DFT results

[r2SCAN+rVV10] Ga3NiSr in I4mm, (100) facet, slab thickness = 6.4 Å: electron work function = 3.74 eV
[DFT (PBEsol)] L12 NbRu3 in Pm-3m, Gd substituting for Nb, 1 in 8: DOS within ~0.4 eV of EF = 1.144 states/eV per atom, spin polarization P close to the Fermi level = 0.95 %, net spin magnetisation per cell = 6.891 μB, maximum atom-resolved spin moment = 6.919 μB
[HSE06 hybrid DFT] HfO2 in P4/nbm: cell volume per atom = 10.9 Å³ per atom; vs measured: HfO2 (P21/c): volume 11.53 Å³/atom (diffraction)
[HSE06+D3] Hf2ZrS3Se3 in P31m, sheet, 2 layers (remark: doubtful: the run may have ended in a false, metastable or unconverged electronic or spin state): electron affinity χ = 4.98 eV
[HSE06 hybrid DFT] ordered Ba3Mo0.5W1.5O9 in R3: cell volume per atom = 15.0 Å³ per atom
[DFT-LDA] Cl4NaOTa in C2/m, sheet, 2 monolayers (remark: doubtful: the cells may differ in a second way, such as a distortion that only some of them made, so their differences needn't come from the stated change): electron affinity χ = 5.03 eV
[r2SCAN+rVV10] I4MoOTl in C2, sheet, 3 monolayers (remark: not the ground state): calculated VBM–CBM gap = 0.42 eV
[optB88-vdW] LaPt2Zn2 in I4/mmm, Ga replacing Zn (Ga_Zn), Ga doping level: 25%: DOS within ~0.4 eV of EF = 0.491 states/eV per atom
[GFN1-xTB (tight binding)] NbS7SeW3 in P3m1: DOS within ~0.4 eV of EF = 0.320 states/eV per atom
[BLYP] delafossite PdCoO2 in R-3m: DOS within ~0.4 eV of EF = 0.269 states/eV per atom
[HSE06 hybrid DFT] CoSiV in Pnma: DOS within ~0.4 eV of EF = 0.250 states/eV per atom
[r2SCAN meta-GGA] AgPtScZn in F-43m, (110) facet, slab thickness = 9.0 Å: mean nearest-neighbour distance = 2.631 Å, film thickness t from the outermost nuclear positions = 8.343 Å, separation of the closest pair of atoms = 2.524 Å
[PET-OMat-S (machine-learned potential)] CoCrRh2 in I4/mmm, (100) facet, slab thickness = 7.4 Å: surface energy = 2.44 J m⁻²
[r2SCAN+rVV10] AlCu2Sc4Zn in R-3m, (11-20) facet, slab thickness = 7.0 Å: DOS within ~0.2 eV of EF = 0.860 states/eV per atom
[HSE06 hybrid DFT] CuRu5W2 in Amm2: cell volume per atom = 13.6 Å³ per atom
[r2SCAN meta-GGA] CuHfPt2 in Pmmn, (100) facet, slab thickness = 9.1 Å: mean nearest-neighbour distance = 2.658 Å, film thickness t from the outermost nuclear positions = 7.469 Å, separation of the closest pair of atoms = 2.613 Å